Q: What does PBEsol give for PdAl2 (Fm-3m, No. 225) (at 8 gigapascals)?
A: The cell volume per atom is 16.0 A^3/atom.

Task: estimate the HSE06 result for zircon-type bismuth vanadium tetraoxide ([001] axis strained uniaxially by +1.5%).
Answer: cell volume per atom 14.4 A^3/atom
In the lab, unstrained BiVO4 (I41/amd) shows a volume of 14.63 Å³/atom (diffraction).

Q: What does HISS give for ZnTe (zinc telluride) (shear strain of +2.4% between the [110] and [001] directions)?
A: The calculated lowest direct bandgap is 2.564 eV, the directionally averaged hole effective mass (harmonic mean) is 0.260 m0, the strain-induced change in total energy is 1.780 meV/atom and the shear stress σ_s is 0.854 GPa.
Experiment gives unstrained ZnTe (F-43m) a band gap of 2.26 eV. Experiment gives unstrained ZnTe (zinc blende, F-43m) a hole mass of 0.6 m_e (single value).

Task: estimate the WC result for Li3N (trilithium nitride) (Pm-3m, No. 221).
Answer: bulk modulus B 41 GPa

Q: What does SCAN+rVV10 give for GaBN2 (P-4m2, No. 115) ([110] axis strained uniaxially by +1%)?
A: The cell volume per atom is 8.4 A^3/atom.

Task: estimate the SevenNet-0+D3(BJ) (machine-learned potential) result for HgAsSb (P3m1, No. 156).
Answer: cell volume per atom 24.6 A^3/atom

Task: estimate the r2SCAN result for SrAg2SnS3Se (P21, No. 4).
Answer: enthalpy of formation -0.86 eV/atom

Task: estimate the HSE06 result for Sr2Au3Ag4 (Fmmm, No. 69) (using the Sr2Pd3Ag4 cell parameters).
Answer: calculated electronic band gap 0.00 eV

Task: estimate the PBEsol+DMFT result for CoNi6Sb (P4/mmm, No. 123).
Answer: calculated electronic band gap 0.00 eV

Q: What does r2SCAN give for ZnSeO4 (zinc selenate) (I41/a, No. 88) (remark: doubtful)?
A: The directionally averaged hole effective mass (harmonic mean) is 2.433 m0.

Q: What does MACE-MPA-0 (machine-learned potential) give for MoWCo4Ni2 (Cmmm, No. 65) (under biaxial strain of +2.4% in the (010) plane)?
A: The cell volume per atom is 11.9 A^3/atom.

Q: What does vdW-DF3-opt1 give for C6H5NO3 (P21/m, No. 11) (at 1 gigapascals)?
A: The directionally averaged hole effective mass (harmonic mean) is 2.445 m0.

Task: estimate the PBEsol result for Rb2AgBiF6 (Fm-3m, No. 225).
Answer: calculated electronic band gap 2.28 eV

Task: estimate the r²SCAN+D3(BJ) result for C10H10Cl4N2Zn (P21/c, No. 14).
Answer: conduction-band effective mass 4.30 m0

Task: estimate the r2SCAN result for La2Ru2CPb2 (C2/m) (at 2 GPa).
Answer: longest C bond length in the first coordination shell 1.854 Å and volume change -2.384 %

Q: What does WC give for Cr2Rh3 (I4/mmm)?
A: The DOS within ~0.2 eV of E_F is 0.957 states/eV per atom.